Q: What does revPBE+D3 give for perovskite NaMgF₃ [#62]?
A: The elastic modulus C33 is 114 GPa, the elastic modulus C44 is 39.0 GPa and the elastic modulus C66 is 43.5 GPa.

Task: estimate the PBE+U result for NaCrSi₂O₆ [#15].
Answer: elastic modulus C33 271 GPa, elastic modulus C44 67.0 GPa and elastic modulus C66 90.2 GPa

Q: What does rev-vdW-DF2 give for bertrandite (Be₄Si₂O₇(OH)₂)?
A: The elastic modulus C33 is 225 GPa, the elastic modulus C44 is 91.0 GPa and the elastic modulus C66 is 60.8 GPa.

Task: estimate the revPBE+D3 result for rutile ZnF₂ [#136].
Answer: elastic modulus C33 175 GPa, elastic modulus C44 32.8 GPa and elastic modulus C66 77.1 GPa
As measured, ZnF2 (P42/mnm) has a C33 of 192.2 GPa, a C44 of 39.5 GPa and a C66 of 80.7 GPa.

Q: What does vdW-DF3-opt2 give for NaCl-type CaTe?
A: The elastic modulus C33 is 95.0 GPa, the elastic modulus C44 is 19.3 GPa and the elastic modulus C66 is 19.3 GPa.

Q: What does AM05 give for Na2Mg(CO3)2 [R-3]?
A: The elastic modulus C33 is 85.9 GPa, the elastic modulus C44 is 19.3 GPa and the elastic modulus C66 is 60.9 GPa.

Q: What does BEEF-vdW give for δ′-LiAl3 [Pm-3m]?
A: The elastic modulus C33 is 139 GPa, the elastic modulus C44 is 41.5 GPa and the elastic modulus C66 is 41.5 GPa.

Q: What does vdW-DF2 give for MgO [#225]?
A: The elastic modulus C33 is 255 GPa, the elastic modulus C44 is 146 GPa and the elastic modulus C66 is 146 GPa.
Experimentally, it has a C44 of 155 GPa (rocksalt (cubic periclase), single crystal, 300 K, Brillouin light scattering).

Task: estimate the vdW-DF2 result for gahnite (ZnAl₂O₄).
Answer: elastic modulus C33 260 GPa, elastic modulus C44 137 GPa and elastic modulus C66 137 GPa
In the lab, ZnAl2O4 (Fd-3m) shows a C44 of 139 GPa (spinel, single crystal, 298 K, Brillouin scattering).

Task: estimate the PBE+D3 result for Gd₃Ga₅O₁₂ garnet.
Answer: elastic modulus C33 258 GPa, elastic modulus C44 81.3 GPa and elastic modulus C66 81.3 GPa
As measured, it has a C44 of 90.2 GPa (garnet, single crystal, 293 K).

Q: What does revPBE give for L12 ScAl3 [Pm-3m]?
A: The elastic modulus C33 is 173 GPa, the elastic modulus C44 is 67.3 GPa and the elastic modulus C66 is 67.3 GPa.

Task: estimate the AM05 result for LiIn [#227].
Answer: elastic modulus C33 41.3 GPa, elastic modulus C44 31.3 GPa and elastic modulus C66 31.3 GPa
In the lab, it shows a C44 of 26.66 GPa (single crystal, 293 K, ultrasonic).

Task: estimate the r2SCAN+D3 result for Pb3Bi2S6 [Cmcm].
Answer: elastic modulus C33 95.6 GPa, elastic modulus C44 8.4 GPa and elastic modulus C66 39.5 GPa

Q: What does LAK give for D88 Ti₅Si₃?
A: The elastic modulus C33 is 294 GPa, the elastic modulus C44 is 105 GPa and the elastic modulus C66 is 96.3 GPa.
Experimentally, Ti5Si3 (P63/mcm) has a C33 of 268 GPa (hexagonal Ti5Si3, 298 K), a C44 of 93 GPa (hexagonal Ti5Si3, 298 K) and a C66 of 89.3 GPa (single crystal, rectangular parallelepiped resonance).

Task: estimate the optB86b-vdW result for RbCaF₃ [#221].
Answer: elastic modulus C33 116 GPa, elastic modulus C44 20.9 GPa and elastic modulus C66 20.9 GPa

Task: estimate the r2SCAN0 result for apatite Ca₅(PO₄)₃F.
Answer: elastic modulus C33 201 GPa, elastic modulus C44 38.0 GPa and elastic modulus C66 54.1 GPa
In experiments on it, the C33 is 185 GPa (fluorapatite, single crystal, 298 K, natural Durango crystal, adiabatic, ultrasonic pulse superposition), the C44 is 44.3 GPa (apatite) and the C66 is 49.5 GPa (fluorapatite, single crystal, 298 K, natural crystal, ultrasonic pulse superposition).

Task: estimate the vdW-DF2 result for Cr₃C₂ [#62].
Answer: elastic modulus C33 402 GPa, elastic modulus C44 188 GPa and elastic modulus C66 193 GPa

Task: estimate the PBEsol result for phenacite (Be₂SiO₄).
Answer: elastic modulus C33 380 GPa, elastic modulus C44 83.0 GPa and elastic modulus C66 89.2 GPa
Experiment gives it a C33 of 391 GPa and a C44 of 91.4 GPa (phenacite, single crystal, 298 K).

Q: What does r2SCAN+D3 give for BaV2O6·H2O [P212121]?
A: The elastic modulus C33 is 33.1 GPa, the elastic modulus C44 is 18.8 GPa and the elastic modulus C66 is 27.9 GPa.

Q: What does vdW-DF2 give for galena (PbS) [#225]?
A: The elastic modulus C33 is 107 GPa, the elastic modulus C44 is 19.1 GPa and the elastic modulus C66 is 19.1 GPa.
Measurements on PbS (Fm-3m) find a C44 of 25 GPa (galena, single crystal, 298 K).

Task: estimate the B3LYP result for rock-salt RbF.
Answer: elastic modulus C33 51.4 GPa, elastic modulus C44 11.2 GPa and elastic modulus C66 11.2 GPa
Experiment gives RbF (Fm-3m) a C44 of 9.5 GPa (rock-salt).

Task: estimate the optB88-vdW result for hcp Dy.
Answer: elastic modulus C33 87.8 GPa, elastic modulus C44 23.6 GPa and elastic modulus C66 25.1 GPa
Experiment gives it a C33 of 78.71 GPa (α, hcp, single crystal, 298 K, adiabatic), a C44 of 24 GPa (α, hcp, 300 K) and a C66 of 26.4 GPa (hexagonal, single crystal, 4.2 K).

Q: What does HSE06 give for szomolnokite (FeSO₄·H₂O)?
A: The elastic modulus C33 is 65.2 GPa, the elastic modulus C44 is 24.5 GPa and the elastic modulus C66 is 31.5 GPa.

Q: What does r2SCAN+rVV10 give for V₆O₁₃ [#12]?
A: The elastic modulus C33 is 292 GPa, the elastic modulus C44 is 63.5 GPa and the elastic modulus C66 is 54.3 GPa.

Q: What does PBE+D3 give for tetragonal zircon BiVO₄?
A: The elastic modulus C33 is 268 GPa, the elastic modulus C44 is 35.1 GPa and the elastic modulus C66 is 8.7 GPa.

Q: What does vdW-DF2 give for RhAs₃ [#204]?
A: The elastic modulus C33 is 166 GPa, the elastic modulus C44 is 55.8 GPa and the elastic modulus C66 is 55.8 GPa.

Task: estimate the BLYP result for rhodochrosite (MnCO₃) [#167].
Answer: elastic modulus C33 109 GPa, elastic modulus C44 31.2 GPa and elastic modulus C66 49.1 GPa
When MnCO3 (R-3c) is measured, the C33 is 133 GPa (Brillouin scattering), the C44 is 44.5 GPa (Brillouin scattering) and the C66 is 66 GPa (Brillouin scattering).

Task: estimate the revPBE+D3 result for Cr2GeC MAX phase [P63/mmc].
Answer: elastic modulus C33 381 GPa, elastic modulus C44 120 GPa and elastic modulus C66 89.8 GPa

Task: estimate the B3LYP result for CsCl-type CsBr [Pm-3m].
Answer: elastic modulus C33 26.0 GPa, elastic modulus C44 3.6 GPa and elastic modulus C66 3.6 GPa
In experiments on CsBr (Pm-3m), the C44 is 7.5 GPa (CsCl structure, single crystal, 298 K, adiabatic, ultrasonic).

Q: What does AM05 give for NdPO4 [P21/c]?
A: The elastic modulus C33 is 174 GPa, the elastic modulus C44 is 54.1 GPa and the elastic modulus C66 is 52.8 GPa.

Q: What does OFR2 give for CeCu₂Si₂ [#139]?
A: The elastic modulus C33 is 201 GPa, the elastic modulus C44 is 89.7 GPa and the elastic modulus C66 is 66.0 GPa.

Q: What does r2SCAN+D3 give for α-Ti₂O₃?
A: The elastic modulus C33 is 324 GPa, the elastic modulus C44 is 114 GPa and the elastic modulus C66 is 99.4 GPa.